As measured, W0.5Mo0.5SSe (alloy, P63/mmc) has an optical gap of 1.74 eV (nanostructure, UV-Vis absorbance). GGA-PBEsol gives ordered W₀.₅Mo₀.₅SSe [P-6m2] (-3% biaxial strain in the (0001) plane) a calculated minimum direct energy gap of 1.136 eV. Experimentally, WO3 (P4/nmm) has a = 5.25, c = 3.915 Å (α (tetragonal), phase stable 720 to 900 C). Experimentally, WO3 (P21/c) has a density of 7.16 g/cm³. GGA-PBEsol gives WO₃ [P4/nmm] a density of 6.907 g/cm3, a mean nearest-neighbour distance of 1.837 Å, a lattice parameter a of 5.338 Å, a c of 3.912 Å and a shortest interatomic distance involving W of 1.773 Å. RPBE predicts that Al₂B₂N₃Sb [Amm2] has a calculated E_gap of 0.00 eV. MACE-MPA-0 (machine-learned potential) predicts that ordered In₀.₅Ga₀.₅P₀.₇₅Sb₀.₂₅ [Amm2] has a lowest zone-center optical phonon frequency (negative if imaginary) of 45.83 cm-1. GGA-PBE gives Al₃P₂As [P3m1] (+1.6% biaxial strain in the (0001) plane) a conduction-band effective mass of 0.34 m₀. PET-MAD-S 1.6 (machine-learned potential) gives ordered In₀.₅Al₀.₅N [R-3m] (remark: without LO-TO splitting) a highest optical phonon frequency at Γ of 695 cm-1. PET-MAD-S 1.6 (machine-learned potential) predicts that LaAu₃SiAl [P2/m] (-4.5% uniaxial strain along [100], other dimensions held) has an E_strain of 21.14 meV/atom and a σ_uniaxial (tensile > 0) of -8.253 GPa. MACE-MPA-0+D3(BJ) (machine-learned potential) gives cristobalite-type BPO4 [I-4] (-1.6% biaxial strain in the (001) plane) an E_strain of 1.235 meV/atom and an avg. in-plane stress (+ = tension) of -1.221 GPa. In the lab, GaP0.25As0.75 (alloy, F-43m) shows an electron mass of 0.15 m_e (5.7e+18 carriers per cm³, 300 K, n-type, reflectivity and Faraday rotation). DFT-LDA gives ordered GaP₀.₂₅As₀.₇₅ [Pc] a conduction-band effective mass of 0.04 m₀. PET-OMAD-S (machine-learned potential) predicts that ordered InP₀.₁₂₅As₀.₈₇₅ [Pm] (remark: without LO-TO splitting) has a highest optical phonon frequency at Γ of 304 cm-1. GGA-PBEsol predicts that ordered GeHf₀.₅Ti₀.₅O₃ [Fm-3m] has an enthalpy of formation of -2.09 eV per atom. GGA-PBE predicts that Nb3WC2 [Cm] has a near-Fermi-level density of states (DOS, window half-width ≈ 0.2 eV) of 0.402 states/eV per atom. WC gives hcp Fe [P6₃/mmc] (at 6 GPa) a near-Fermi-level density of states (DOS, window half-width ≈ 0.2 eV) of 1.150 states/eV per atom and a Fermi velocity averaged over the Fermi surface of 3.790 10⁵ m/s. CHGNet 0.3.0 (machine-learned potential) predicts that Ag₂InVO₅ [P4mm] (remark: without LO-TO splitting) has a highest optical phonon frequency at Γ of 645 cm-1. GGA-PBEsol gives YScSi₂O₇ [C2] a volume per atom of 12.1 Å³ per atom. RPBE predicts that NaTi2CAs [P4mm] (-2.4% uniaxial strain along [100]) has a calculated E_gap of 0.00 eV.